DFT results

Formula; Symmetry; System; experimental value; Theory; Remark; Result
trigonal VNb₃S₄Se₄; #156; -; -; PBE+D3(BJ); -; calculated band gap 0.0 eV
Y2MnFeO6; Fm-3m; -; -; DFT (LDA); -; net magnetic moment μ 0.7 μ_B/atom
orthorhombic CSi₄; #74; -; -; DFT-PBE; -; volume 16 Å³ per atom
tetragonal LiInO₂; -; +2.4% (001) biaxial strain; -; DFT-PBE; -; strain perpendicular to the (001) plane -3.736 %
trigonal Cu₂ScGaO₄; #164; -; -; DFT (r2SCAN); -; calculated min. direct gap 1.982 eV
cubic TiWCo₄; #216; -; -; MACE-MPA-0 (machine-learned potential); without LO-TO splitting; ω_max(Γ) 356 cm-1
γ-Si₃N₄; -; at 1.5 gigapascals; Si3N4 (Fd-3m) at ambient pressure: band gap = 5.05 eV; HSE06@PBE; -; calculated band gap 4.7 eV
tetragonal Sr₂CoMnO₅; #123; -1.2% axial strain in the [001] direction; -; revPBE; -; net magnetic moment μ 0.7 μ_B/atom
monoclinic Ga₇AlSb₃As₅; #8; -; -; DFT-PBEsol; -; "calculated density 5.228 g/cc; mean NN distance 2.487 Å; a 13.70 Å; b-axis lattice constant 4.130 Å; cell parameter along the c axis 14.31 Å; conventional unit-cell parameter β 100.0 deg"
monoclinic SrC₂N₂S₂; #15; -0.8% axial strain in the [010] direction; unstrained SrC2N2S2 (C2/c): volume = 19.12 Å³/atom (diffraction); DFT-PBE; -; volume 20 Å³ per atom
AgSn; P-6m2; on the lattice of AgAl; -; DFT-PBEsol; -; "mean NN distance 2.762 Å; mean distance between the tin site and the 12 closest atoms 2.842 Å"
CoAg; R-3m; spins alternating (10-11) planes; -; WC; -; net magnetic moment μ 0.0 μ_B/atom